CdUO4 (Cmmm) / DFT-r2SCAN / cell volume per atom: 14.2 Å3/atom; vs measured: volume = 14.09 Å³/atom (diffraction)
NbNiAl (No. 216) / DFT-r2SCAN / calculated smallest direct band-gap energy E_g,dir: 0.11 eV
KSr3TaO6 (R-3c) / DFT-r2SCAN (remark: without LO-TO splitting) / highest-frequency Γ mode without LO–TO splitting: 693 cm^-1
CsLiBr2 (No. 129) / DFT-r2SCAN / high-frequency dielectric constant ε_∞ (r2SCAN): 2.79